DFT results

PET-MAD-S 1.6 (machine-learned potential) gives Cu₈Ge (I4/mmm) (-1% biaxial strain in the (001) plane) a volume of 11.8 Å3/atom.
GAM predicts that InGaO₃ (P2/m) has a volume of 18.6 Å3/atom. Experiment gives InGaO3 (P63/mmc) a volume of 11.42 Å³/atom (diffraction).
HSE06 predicts that SnCuPd₂ (P4/mmm) has a volume of 15.4 Å3/atom.
r2SCAN gives Cu₈AuPd₅ (Amm2) (at 10 GPa) a volume of 12.5 Å3/atom.
SOGGA gives Al₂Ni₂PtIrTi₂ (P4̄m2) a volume of 13.5 Å3/atom.
rev-vdW-DF2 predicts that Zn₄SbP₃I₄ (Cm) has a volume of 28.9 Å3/atom.
PBEsol predicts that Ti₂Al₂O₇ (C2/c) (at 3 GPa) has a volume of 11.5 Å3/atom.
HSE06 gives Ca₄GeTe₂S₃ (C2) a volume of 26.7 Å3/atom.
PBEsol gives Pb₅Sn₂Si (Pmm2) a volume of 36.5 Å3/atom.
HSEsol gives La3NbO7 (Pnma) a volume of 14.7 Å3/atom. Measurements on it find a volume of 14.94 Å³/atom (diffraction).
r2SCAN gives GaAl5P5As (P3m1) (-1.2% biaxial strain in the (0001) plane) a volume of 20.5 Å3/atom.
HSE06 gives Ga₃YB₄O₁₂ (R32) (at 16 GPa) a volume of 8.9 Å3/atom.
PBEsol predicts that hcp Y (P6₃/mmc) has a volume of 31.4 Å3/atom. As measured, Y (P63/mmc) has a volume of 33.79 Å³/atom (diffraction).
PBEsol gives CdNa₂Br₄ (Cmmm) (-1.5% uniaxial strain along [001]) a volume of 28.8 Å3/atom.
LDA predicts that SnGe₄Si₇ (Cm) (-3% biaxial strain in the (010) plane) has a volume of 20.8 Å3/atom.
MACE-MPA-0 (machine-learned potential) gives Ti4AlN3 (P63/mmc) a volume of 11.3 Å3/atom. When Ti4AlN3 (P63/mmc) is measured, the volume is 11.33 Å³/atom (diffraction).
BEEF-vdW predicts that Li9NTe3 (Pm-3m) has a volume of 17.4 Å3/atom.
vdW-DF2 predicts that Sn₈Ru (P6̄2m) has a volume of 31.3 Å3/atom.
PBEsol predicts that SnCdS (P3m1) (+2.4% biaxial strain in the (0001) plane) has a volume of 23.5 Å3/atom.
SCAN+rVV10 gives AuS₂Cl (C222₁) a volume of 23.9 Å3/atom.
rev-vdW-DF2 predicts that CsAs4N3O6 (P6/mmm) has a volume of 17.6 Å3/atom.
MACE-MPA-0 (machine-learned potential) predicts that TiGeSi₂O₈ (Pm) has a volume of 9.1 Å3/atom.
mBEEF predicts that AlNb₄GeC₂ (P6̄m2) has a volume of 14.2 Å3/atom.
PET-OMat-S (machine-learned potential) predicts that CeCo3B2 (P6/mmm) has a volume of 11.1 Å3/atom. When it is measured, the volume is 11.23 Å³/atom (diffraction).